DFT results

We ran DFT (r2SCAN) on Ni5AuSn2 (space group Amm2, orthorhombic) and found that its density is 11.13 g/cm³, its mean distance to the nearest neighbour is 2.577 Å, its lattice constant a is 4.323 Å, its lattice constant b is 5.498 Å, its lattice constant c is 9.135 Å and its mean distance from the Au site to its 12 nearest neighbours is 2.695 Å.
We ran DFT-PBEsol on In3AlAsSb3 (space group P3m1, trigonal) and found that its bulk modulus is 48 GPa.
We ran HISS on BaPdGe3 (space group I4mm) and found that its volume is 21 Å³ per atom.
We ran rVV10 on Ag2TeCl6 (space group R-3, rhombohedral) and found that its volume is 26 Å³ per atom.
When CsRbPb2F6 (space group Pm, monoclinic) is calculated with DFT-PBEsol (remark: doubtful), the lattice constant c is 8.209 Å.
When Ba2Ag5LaSe5S (space group Cm, monoclinic) (-1% biaxial strain parallel to (010)) is calculated with PET-OMat-S (machine-learned potential), the volume is 26 Å³ per atom.
When Mg2Y2LuIn (space group P-3m1) (+1.5% biaxial strain in the (0001) plane, other dimensions held) is calculated with OFR2, the density of states within about 0.2 eV of the Fermi level is 0.790 states/eV per atom, the energy relative to the unstrained cell is 4.805 meV/atom and the mean in-plane stress, positive in tension is 2.101 GPa.
When NbCo5 (space group P-62m, hexagonal) is calculated with hybrid DFT (HSE06) (remark: doubtful: the cell isn't fully relaxed), the formation energy is 0.1 eV per atom.
When L12 TaRh3 is calculated with WC, the formation energy is -0.6 eV per atom.
We ran hybrid DFT (HSE06) on K3Cu3P2 (space group R-3m, rhombohedral) and found that its theoretical smallest direct gap is 2.066 eV.
We ran hybrid DFT (HSE06) on Y3Fe2Mg (space group P4/mmm, tetragonal) (remark: doubtful: it relaxed to a cell whose proportions differ from the given one's by over 8%) and found that its density of states within about 0.2 eV of the Fermi level is 0.482 states/eV per atom, its spin polarisation near the Fermi level is 14.75 %, its shear modulus (Hill average) is 32.50 GPa, its Young's modulus (Hill average) is 80.51 GPa, its elastic constant C11 is 85.44 GPa and its elastic constant C12 is 41.13 GPa.
We ran DFT-PBEsol on Nb2CuGe (space group P4/mmm, tetragonal) (remark: without LO-TO splitting) and found that its highest zone-center phonon is 277 cm⁻¹.
We ran rVV10 on LiSe8 (space group P-1, triclinic) and found that its volume is 27 Å³ per atom.
When SrCu2O2 (space group I4_1/amd, tetragonal) ([110] axis strained uniaxially by -1.6%) is calculated with CHGNet 0.3.0 (machine-learned potential), the energy relative to the unstrained cell is 0.667 meV/atom and the uniaxial stress, positive in tension is -0.849 GPa.
We ran HSE06+D3(BJ) on Sc2Cl2I3Br (space group P1, triclinic) and found that its formation energy is -2.1 eV per atom.
We ran MN15-L on 1T-VSe2 and found that its magnetic moment is 0.4 μB per atom.
We ran DFT (r2SCAN) on RuSe2 (space group P4_2/mnm, tetragonal) and found that its density of states within about 0.2 eV of the Fermi level is 0.479 states/eV per atom.
We ran DFT (r2SCAN) on MgSc2Cd (space group P4/mmm) (remark: without LO-TO splitting) and found that its highest zone-center phonon is 275 cm⁻¹.
We ran DFT (LDA) on YTlSe2 (space group P6_3/mmc, hexagonal) and found that its theoretical smallest direct gap is 1.852 eV.
We ran PET-OMat-S (machine-learned potential) on TaSb4 (space group C2/c, monoclinic) and found that its formation energy is 0.1 eV per atom.
We ran hybrid DFT (HSE06) on In7PAs6 (space group R3m) and found that its formation energy is -0.4 eV per atom.
We ran DFT (r2SCAN) on PdSnSe2 (space group R-3m, rhombohedral) and found that its resistivity times mean free path, ρλ (in the basal plane) is 10.22 10⁻¹⁶ Ω m² and its resistivity times mean free path, ρλ (along c) is 9.479 10⁻¹⁶ Ω m².
When VNi (space group P2_1/m, monoclinic) is calculated with OFR2, the density of states within about 0.2 eV of the Fermi level is 1.212 states/eV per atom and the mean Fermi velocity is 2.506 10⁵ m/s.
When beta-Ge3N4 (space group P6_3/m, hexagonal) ([1-100]–[11-20] shear strain: +2.4%) is calculated with hybrid DFT (HSE06), the theoretical band gap is 3.7 eV.
We ran hybrid DFT (HSE06) on inverse Heusler Mn2CoSi (remark: doubtful) and found that its lowest optical phonon at the zone centre (negative if imaginary) is 164.9 cm⁻¹.
When Zr2TiS3H3Br3 (space group Cm, monoclinic) is calculated with DD-r2SCANH, the theoretical smallest direct gap is 2.608 eV.
When TiO2(B) ([001] axis strained uniaxially by +0.5%) is calculated with PET-OMAD-S (machine-learned potential), the energy relative to the unstrained cell is 0.173 meV/atom and the uniaxial stress, positive in tension is 0.964 GPa.
We ran DFT-PBEsol on VRuNiAu (space group Pmmm, orthorhombic) (at the lattice parameters of VRuPtAu) (remark: without LO-TO splitting) and found that its highest zone-center phonon is 205 cm⁻¹.
When hexagonal diamond Si (+1% biaxial strain parallel to (11-20)) is calculated with GW (G0W0@r2SCAN), the theoretical band gap is 1.0 eV. In the lab, unstrained Si (4-layer polytype, P63/mmc) shows a band gap of 1.2 eV (optical transmission).
We ran evGW0@r2SCAN on CuAgCdGeS2Te2 (space group C2, monoclinic) and found that its theoretical smallest direct gap is 0.524 eV.
When FeRu3Al4 (space group P4/mmm, tetragonal) is calculated with SevenNet-0 (machine-learned potential) (remark: without LO-TO splitting), the highest zone-center phonon is 363 cm⁻¹.
When TiMoAgAl (space group Pmmm, orthorhombic) is calculated with DFT (r2SCAN), the electron-phonon coupling constant λ is 0.251 and the electrons' mean free path at 300 K is 9.591 nm.